1. Cr4GaAlC2 [P-6m2]: LDA volume 10.5 Å³/atom
2. InGaO3 [R32], +2% biaxial strain in the (0001) plane: PET-MAD-S 1.6 (machine-learned potential) volume 11.4 Å³/atom [observed: unstrained InGaO3 (P63/mmc): volume = 11.42 Å³/atom (diffraction)]
3. AgBiCl$_{4}$, ultrathin sheet, uniaxial ε = +2% along the shortest lattice translation: HSE06@PBE calculated direct band gap 3.021 eV
4. CoNiGeSi [P2$_{1}$, monoclinic], (001) biaxial strain, ε = -0.8%: SevenNet-l3i5 (machine-learned potential) strain energy per atom 0.679 meV per atom, mean in-plane stress σ$_{∥}$ (positive = tensile) -1.143 GPa
5. Ba2ZrRuO6 [C2/m], on the lattice of Sr2ZrRuO6: PBE density of electronic states g(E) within roughly 0.2 eV on either side of the Fermi level 0.253 states/eV per atom, spin polarization around the Fermi energy -95.26 %, max. atomic spin moment m$_{s}$ 1.379 μB
6. NbP [Fm-3m, cubic]: PBEsol ΔH$_{f}$ -0.70 eV/atom
7. NiGa$_{2}$O$_{4}$ [R3m, rhombohedral], [0001] axis strained by +2.25%, remaining dimensions unchanged: PBE mean nearest-neighbour (NN) spacing 1.975 Å, shortest Ni nearest-neighbour distance 1.973 Å, distance from Ni to its farthest first-shell neighbor 2.116 Å
8. ordered Mg$_{0.5}$Cd$_{0.5}$Te [R3m, rhombohedral]: HSE06@PBE calculated electronic band gap 2.10 eV